{"compound": "tetragonal V2RhNi intermetallic", "space_group": "P4/mmm", "method": "DFT-HSE06", "V/N [Å3/atom]": 12.5}
{"compound": "Pb2NiO3F", "space_group": "P4/nmm", "method": "r²SCAN+rVV10", "V/N [Å3/atom]": 13.6}
{"compound": "monoclinic niobium tin selenide Nb2SnSe6", "space_group": "C2/m", "method": "rVV10", "V/N [Å3/atom]": 24.8}
{"compound": "LiO2", "space_group": "P42/mnm", "method": "DFT-PBEsol", "V/N [Å3/atom]": 9.5, "observed": "LiO2 (Fm-3m): volume 8.59 Å³/atom (diffraction)"}